{"compound": "Ba4SrAu2O8", "space_group": "I4/mmm", "method": "hybrid DFT (HSE06)", "computed direct band gap [eV]": 2.79, "computed band gap including spin-orbit coupling [eV]": 2.83}
{"compound": "Cu2SiTeS2", "space_group": "Cmc21", "method": "hybrid DFT (HSE06)", "computed direct band gap [eV]": 2.15, "computed band gap including spin-orbit coupling [eV]": 1.71}
{"compound": "Cu4HfTe4", "space_group": "R3m", "method": "hybrid DFT (HSE06)", "computed direct band gap [eV]": 0.17, "computed band gap including spin-orbit coupling [eV]": 0.12}
{"compound": "La2HfSe5", "space_group": "Pnma", "method": "hybrid DFT (HSE06)", "computed direct band gap [eV]": 1.42}
{"compound": "SnSi2O6", "space_group": "C2/c", "method": "hybrid DFT (HSE06)", "computed direct band gap [eV]": 5.33, "computed band gap including spin-orbit coupling [eV]": 5.26}
{"compound": "Na2Zn2Se3", "space_group": "C2/c", "method": "hybrid DFT (HSE06)", "computed direct band gap [eV]": 2.57}
{"compound": "CsZn2(BO3)Cl2", "space_group": "R32", "method": "hybrid DFT (HSE06)", "computed direct band gap [eV]": 5.96, "computed band gap including spin-orbit coupling [eV]": 5.57, "calculated density [g/cc]": 3.11, "energy relative to the most stable decomposition products [meV/atom]": -17}
{"compound": "monoclinic Y2MoO6", "method": "hybrid DFT (HSE06)", "computed direct band gap [eV]": 3.44}
{"compound": "lithium metagermanate", "space_group": "Cmc21", "lab value": "optical gap = 6.0 eV, density = 3.5 g/cm³ (single crystal, 293 K, ultrasonic velocity)", "method": "hybrid DFT (HSE06)", "computed direct band gap [eV]": 5.78, "calculated density [g/cc]": 3.50, "energy relative to the most stable decomposition products [meV/atom]": -37}
{"compound": "Cd3TeS2", "space_group": "Cmc21", "method": "hybrid DFT (HSE06)", "computed direct band gap [eV]": 1.90, "computed band gap including spin-orbit coupling [eV]": 1.74, "calculated density [g/cc]": 5.15, "energy relative to the most stable decomposition products [meV/atom]": 19}
{"compound": "yttrium disulfide", "space_group": "C2/m", "method": "hybrid DFT (HSE06)", "computed direct band gap [eV]": 3.13, "computed band gap including spin-orbit coupling [eV]": 2.85}
{"compound": "MgCdTe2", "space_group": "P3m1", "method": "hybrid DFT (HSE06)", "computed direct band gap [eV]": 2.22, "computed band gap including spin-orbit coupling [eV]": 1.93}
{"compound": "ZnMnIn4S8", "space_group": "Cm", "method": "r²SCAN+rVV10", "computed direct band gap [eV]": 0.91}
{"compound": "SrHf(BO3)2", "space_group": "R-3", "method": "DFT (r2SCAN)", "computed direct band gap [eV]": 5.93}
{"compound": "Mg2CdS3", "space_group": "C2/m", "method": "hybrid DFT (HSE06)", "computed direct band gap [eV]": 2.67, "computed band gap including spin-orbit coupling [eV]": 2.67}
{"compound": "AgGaTeSe", "space_group": "Cc", "method": "hybrid DFT (HSE06)", "computed direct band gap [eV]": 1.25}